Simulation summary

Calculations on Na3GdI6 in No. 5 with PBEsol ΔSCF, scaled to measurement yield a predicted lowest Ce³⁺ 4f → 5d excitation energy of 3.37 eV.
With r2SCAN+rVV10, we obtain for Ba6GeO2 in No. 12 a volumetric mass density of 4.52 g cm⁻³, an energy relative to competing phases of 73 meV per atom, an atomisation energy per atom of 3.99 eV atom⁻¹ and a DOS at the Fermi level of 0.23 per eV per atom.